When ScNi₂P₂ (I4/mmm) is calculated with HSE03, the density of states N(E) averaged over approximately E_F ± 0.2 eV is 0.222 states/eV per atom.
When Na₉Ta₂VTe₁₂ (P3m1) is calculated with B1WC, the theoretical bandgap energy is 1.31 eV.
We ran rVV10 on a free-standing 2D crystal of Mg₂Ga₂S₅ (P3̄m1) (1 layer) and found that its cleaving energy is 0.32 J m-2.
When the (101) surface of anatase TiO2 (I41/amd) (3.5 Å film) is calculated with r2SCAN+D3(BJ)-ATM, the valence band maximum below the vacuum level is 8.17 eV. As measured, it has an ionisation energy of 8.07 eV ((101) face, photoelectron spectroscopy).
We ran PBEsol on a (112̄0) slab of Co₂NiCu₃ (P3m1) (4.9 Å film) and found that its average nearest-neighbor distance is 2.369 Å, its film thickness (nucleus to nucleus) is 3.645 Å and its minimum distance between any two atoms is 2.295 Å.
We ran LDA on a neutral Ca-on-Mg antisite (next to 2 Ca and 10 Mg) in CaMg14Zr (P-6m2) (32-atom cell, from the pure elements) (remark: doubtful: it includes the strain energy of another functional's geometry) and found that its formation energy E_f is 0.13 eV.
When substitutional As on the Se site (5-fold site) in manganese selenide (Amm2) (1 in 12) is calculated with PBEsol (remark: doubtful), the substitutional energy is 0.92 eV.
When SrRuO3 (I4/mcm) is calculated with LDA, the density of states N(E) averaged over approximately E_F ± 0.4 eV is 0.666 states/eV per atom, the spin polarisation in the vicinity of the Fermi level is -9.38 % and the maximum local spin moment is 0.942 Bohr magnetons. Experimentally, SrRuO3 (Pnma) has an ordered moment of 1.4 μB (for Ru, neutron powder diffraction).
We ran HSE06+D3(BJ) on a free-standing 2D crystal of HfTiSe₄ (C2/m) (1 layer) and found that its theoretical bandgap energy is 0.65 eV.
When lanthanum monogermanide (P2₁/m) is calculated with r²SCAN, the density of states N(E) averaged over approximately E_F ± 0.4 eV is 0.743 states/eV per atom.
We ran sX-LDA on a (001) slab of BaAg₂HfSe₄ (I222) (12.8 Å film) and found that its theoretical bandgap energy is 1.90 eV.
We ran HISS on YbPd₂Si (Pnma) and found that its theoretical bandgap energy is 0.00 eV.
When substitutional Ti on the vanadium site in L12 VPt₃ (1 in 8) is calculated with r²SCAN (remark: doubtful: it includes the strain energy of another functional's geometry), the substitutional energy is -1.56 eV.
We ran r²SCAN on a (110) slab of RuOsTe₄ (P2/m) (12.8 Å film) and found that its theoretical bandgap energy is 0.57 eV.
We ran PBEsol on Mg2NdSi2 (P4/mmm) and found that its theoretical bandgap energy is 0.00 eV.
When a (101) slab of ZrV₂Ga₄ (I4/mmm) (8.0 Å film) is calculated with HSE12s, the theoretical bandgap energy is 0.00 eV.
When a neutral missing Co atom (site 2 of 2) in WCo₂Pt (I4̄m2) (36-atom cell) is calculated with PBEsol, the density of states N(E) averaged over approximately E_F ± 0.4 eV is 0.992 states/eV per atom, the spin polarisation in the vicinity of the Fermi level is -30.78 %, the net spin magnetization integrated over the cell is 10.97 Bohr magnetons and the maximum local spin moment is 1.019 Bohr magnetons.
When a sheet of RhPCl2 (P3m1) (1 layer) is calculated with r2SCAN+rVV10 (remark: doubtful), the CBM depth below vacuum is 5.11 eV.
When a (100) slab of BaNiGe (Pnma) (8.8 Å film) is calculated with PBEsol, the work function φ is 2.93 eV.
We ran r2SCAN+SOC on a neutral missing Nb atom (site 4 of 4) in Nb₂WAlC₂ (P3m1) (48-atom cell) and found that its density of states N(E) averaged over approximately E_F ± 0.4 eV is 0.376 states/eV per atom.
We ran r²SCAN on Sn₆Si₅C (Cm) and found that its theoretical bandgap energy is 0.00 eV.
We ran rev-vdW-DF2 on a (100) slab of HfNb₄N₅ (I4/m) (14.1 Å film) and found that its density of states N(E) averaged over approximately E_F ± 0.2 eV is 0.340 states/eV per atom.
We ran SCAN on substitutional P on the O site in lithium oxide (P4₂/mnm) (1 in 8) and found that its net spin magnetization integrated over the cell is 1 Bohr magnetons and its maximum local spin moment is 0.354 Bohr magnetons.
We ran r2SCAN0 on Cs2RuF2I2Br2 (Fmmm) and found that its maximum local spin moment is 1.784 Bohr magnetons.